Simulation summary

a calculation of effective masses (r2SCAN on HSE06's structure, without spin-orbit coupling) predicts that YSnSbO6 (P312) has an average hole effective mass of 5.77 m_e, an electron effective mass for density of states calculations of 0.40 m_e, an electron effective mass in the lightest direction of 0.38 m_e, an electron effective mass in the heaviest direction of 0.47 m_e, an energy of the next band above the CBM at the same k-point, relative to the CBM of 3.19 eV and a density of states effective mass of holes mdh of 14.26 m_e.
r2SCAN, averaged at 300 K predicts that LaIn3O6 (R-3) has an average hole effective mass of 4.86 m_e.
r2SCAN+rVV10, averaged at 300 K predicts that CsYCdSe3 (Cmcm) has an average hole effective mass of 0.82 m_e.
r2SCAN, averaged at 300 K gives HgCdI4 (cadmium tetraiodomercurate) (P-4m2) an average hole effective mass of 1.32 m_e.
r2SCAN, averaged at 300 K gives Ba3SeS2 (P-3m1) an average hole effective mass of 1.14 m_e.
r2SCAN+U, averaged at 300 K gives NaMnIO6 (P312) an average hole effective mass of 6.13 m_e.
r2SCAN, averaged at 300 K predicts that YAgSe2 (P2_12_12_1) has an average hole effective mass of 0.61 m_e.
r2SCAN, averaged at 300 K predicts that CaGa2SiO6 (P2_1) has an average hole effective mass of 5.58 m_e.
a calculation of effective masses (r2SCAN on HSE06's structure, without spin-orbit coupling) predicts that Sr2ZnTeO6 (Fm-3m) has an average hole effective mass of 2.06 m_e, an electron effective mass for density of states calculations of 0.27 m_e, an electron effective mass in the lightest direction of 0.28 m_e, an electron effective mass in the heaviest direction of 0.28 m_e, an energy of the next band above the CBM at the same k-point, relative to the CBM of 3.85 eV and a density of states effective mass of holes mdh of 5.73 m_e.
r2SCAN, averaged at 300 K gives BeGa2Se4 (I-42m) an average hole effective mass of 0.71 m_e.
r2SCAN+rVV10, averaged at 300 K predicts that Hg3InSe4Br (P1) has an average hole effective mass of 0.41 m_e.
a calculation of effective masses (r2SCAN on HSE06+D3's structure, without spin-orbit coupling) gives AgSbI4 (C2/m) an average hole effective mass of 1.07 m_e, an electron effective mass for density of states calculations of 1.34 m_e, an electron effective mass in the lightest direction of 0.23 m_e, an electron effective mass in the heaviest direction of 2.18 m_e, an energy of the next band above the CBM at the same k-point, relative to the CBM of 0.53 eV and a density of states effective mass of holes mdh of 2.80 m_e.
r2SCAN, averaged at 300 K gives In4S3 (Pnnm) an average hole effective mass of 0.40 m_e.
r2SCAN, averaged at 300 K predicts that Rb2ZrO3 (rubidium zirconate) (C2/m) has an average hole effective mass of 2.02 m_e.
r2SCAN, averaged at 300 K gives CsAgO2 (Cmcm) an average hole effective mass of 2.89 m_e.
r2SCAN+rVV10, averaged at 300 K gives Ag2PtBr6 (P-31m) an average hole effective mass of 0.81 m_e.
r2SCAN+D4, averaged at 300 K predicts that 2H-tungsten diselenide has an average hole effective mass of 0.84 m_e. In experiments on WSe2 (2H (Bernal-stacked) bilayer, P63/mmc), the hole mass is 0.38 m_e (few layers, 2 layers, scanning SET compressibility).
a calculation of effective masses (r2SCAN on HSE06's structure, without spin-orbit coupling) gives PON (phosphorus oxynitride) (I2_12_12_1) an average hole effective mass of 2.34 m_e, an electron effective mass for density of states calculations of 0.87 m_e, an electron effective mass in the lightest direction of 0.69 m_e, an electron effective mass in the heaviest direction of 0.88 m_e, an energy of the next band above the CBM at the same k-point, relative to the CBM of 0.18 eV and a density of states effective mass of holes mdh of 2.34 m_e.
r2SCAN+rVV10, averaged at 300 K gives diindium pentatelluride(I) an average hole effective mass of 0.50 m_e.
a calculation of effective masses (r2SCAN on HSE06's structure, without spin-orbit coupling) predicts that MgGa2GeO6 (R3) has an average hole effective mass of 2.84 m_e, an electron effective mass for density of states calculations of 0.30 m_e, an electron effective mass in the lightest direction of 0.30 m_e, an electron effective mass in the heaviest direction of 0.30 m_e, an energy of the next band above the CBM at the same k-point, relative to the CBM of 3.85 eV and a density of states effective mass of holes mdh of 8.47 m_e.
r2SCAN, averaged at 300 K predicts that Sb2(AsO4)(PO4) (P2_1/m) has an average hole effective mass of 1.18 m_e.
r2SCAN+rVV10, averaged at 300 K predicts that rhombohedral chromium(III) sulfide has an average hole effective mass of 1.06 m_e.
a calculation of effective masses (r2SCAN on HSE06's structure, without spin-orbit coupling) gives Hg2AlPSe2 (Cc) an average hole effective mass of 0.54 m_e, an electron effective mass for density of states calculations of 0.11 m_e, an electron effective mass in the lightest direction of 0.10 m_e, an electron effective mass in the heaviest direction of 0.12 m_e, an energy of the next band above the CBM at the same k-point, relative to the CBM of 0.96 eV and a density of states effective mass of holes mdh of 0.77 m_e.
r2SCAN+rVV10, averaged at 300 K predicts that Sc2Cr4InGa (R-3m) has an average hole effective mass of 0.78 m_e.
r2SCAN, averaged at 300 K gives beta-lithium gallate an average hole effective mass of 1.94 m_e.
r2SCAN+rVV10, averaged at 300 K predicts that CaMn2Bi2 (P-3m1) has an average hole effective mass of 0.39 m_e.
r2SCAN+rVV10, averaged at 300 K predicts that KSnSeCl (Pmn2_1) has an average hole effective mass of 0.27 m_e.
r2SCAN, averaged at 300 K gives Li3MnCuAs2 (Pmm2) an average hole effective mass of 0.72 m_e.
r2SCAN, averaged at 300 K predicts that Li6Ca2MgO6 (R-3) has an average hole effective mass of 2.01 m_e.
a calculation of effective masses (r2SCAN on HSE06's structure, without spin-orbit coupling) gives LiGeBO4 (I-4) an average hole effective mass of 4.98 m_e, an electron effective mass for density of states calculations of 0.59 m_e, an electron effective mass in the lightest direction of 0.54 m_e, an electron effective mass in the heaviest direction of 0.63 m_e, an energy of the next band above the CBM at the same k-point, relative to the CBM of 2.94 eV and a density of states effective mass of holes mdh of 15.30 m_e.
r2SCAN+rVV10, averaged at 300 K gives AgSbS2 (silver antimony sulfide) (Fd-3m) an average hole effective mass of 0.39 m_e.
r2SCAN+rVV10, averaged at 300 K gives K2SnGeSb2 (R3m) an average hole effective mass of 0.36 m_e.